DFT results

* InAlPBi in R3m: GGA-PBEsol heat of formation -0.08 eV atom⁻¹
* SnPtSeS3, two-dimensional structure: GGA-PBEsol (remark: doubtful) E_vac − E_VBM 5.86 eV
* rhombohedral CdZnS2 (cadmium zinc sulfide) in #160: GGA-PBEsol V/N 21.9 Å3/atom
* tetragonal GaPO4 (100) in #82, 4.9 Å thick layer: HSE06 calculated lowest direct band-gap energy E_dir 4.883 eV; vs expt.: bulk GaPO4 (P3121): band gap 7.1 eV
* rhombohedral GeTiO3 in #148: GGA-PBEsol calculated lowest direct band-gap energy E_dir 1.403 eV
* trigonal WSSe in #164, two-dimensional structure, 2L: optB88-vdW calculated lowest direct band-gap energy E_dir 1.786 eV; vs expt.: WSSe (alloy, P63/mmc): optical gap 1.77 eV (1 layer, micro-photoluminescence peak)
* orthorhombic Rb2AgSb (rubidium silver antimonide) in #63, magnesium at the silver position, x_Mg = 12.5%: GGA-PBEsol (remark: doubtful) total spin moment per cell 0.499 μ_B, maximum spin magnetic moment on a single atom 0.016 μ_B
* rhombohedral Al2PAs in #160: PET-OMat-S+D3(BJ) (machine-learned potential) V/N 21.5 Å3/atom
* Ga2GeSiO7 in Cm, (010) surface, 8.1 Å film: LDA CBM depth below vacuum 5.92 eV
* trigonal MgCdTe2 (magnesium cadmium telluride) in #156, (11-20) facet, 9.2 Å thick layer: CHGNet 0.3.0 (machine-learned potential) γ_surf 0.14 J/m^2
* beta-Si3N4 (0001), 4.4 Å thick layer: HSE06@PBE calculated band-gap energy 2.66 eV; vs expt.: bulk Si3N4 (c (cubic), Fd-3m): band gap 4.8 eV
* cubic RuTe2 (ruthenium telluride) in #205: r²SCAN density of states N(E) averaged over approximately EF ± 0.4 eV 0.407 states/eV per atom
* monoclinic In2Ga3As2N3 in #5: GGA-PBEsol ω_max(Γ) of the simulation cell 570.5 cm-1, E_mix (ref. In2Ga3As5 and In2Ga3N5, both C2) 130.0 meV atom⁻¹
* TiZrCN in P4/mmm, (110) surface, 6.7 Å film: r2SCAN+rVV10 density of states N(E) averaged over approximately EF ± 0.2 eV 0.288 states/eV per atom
* trigonal Si2CGe in #156, boron at the carbon position, 1 in every 9 substituted: r²SCAN (remark: doubtful: it includes the strain energy of another functional's geometry) substitutional energy -1.59 eV
* orthorhombic Y3NbO7 (yttrium niobium oxide) in #63: MACE-MPA-0 (machine-learned potential) incompressibility 158 GPa
* rhombohedral Ni-Fe compound NiFe (10-11) in #166, 4.3 Å thick layer: GGA-PBEsol magnetic moment 1.70 μB/atom
* trigonal YScInN3 (yttrium scandium indium nitride) in #156, neutral indium-on-yttrium antisite, 24-atom host supercell, chemical potentials taken from the elemental phases: PET-MAD-S 1.6 (machine-learned potential) defect formation enthalpy ΔHf 4.03 eV
* orthorhombic Ni2GeSi in #26: GGA-PBE (remark: without LO-TO splitting) top zone-centre optical mode 364 cm-1
* alpha-SnO in P4/nmm, sheet, 1 layer: rev-vdW-DF2 calculated band-gap energy 3.03 eV; vs expt.: SnO (P4/nmm): optical gap 4.2 eV (nanostructure, 1 layer, electron energy-loss onset)
* rhombohedral Sb2Se2Te in #166: PBE+D3(BJ) V/N 27.7 Å3/atom; vs expt.: Sb2Se2Te (R3m): volume 28.79 Å³/atom (diffraction)
* BN in P-6m2, sheet, 1 layer: r²SCAN (remark: doubtful: it includes the strain energy of another functional's geometry) heat of formation -1.36 eV atom⁻¹
* diamond cubic Si (001) in #227, film thickness: 10.9 Å, termination: H: HSE06@PBE calculated band-gap energy 1.82 eV; vs expt.: bulk Si (cubic, Fd-3m): band gap 1.12 eV (298 K)
* W2Si3Ge in Amm2, neutral Si-on-W antisite (next to 2 Ge and 8 Si), 36-atom cell: LAK density of states N(E) averaged over approximately EF ± 0.4 eV 0.206 states/eV per atom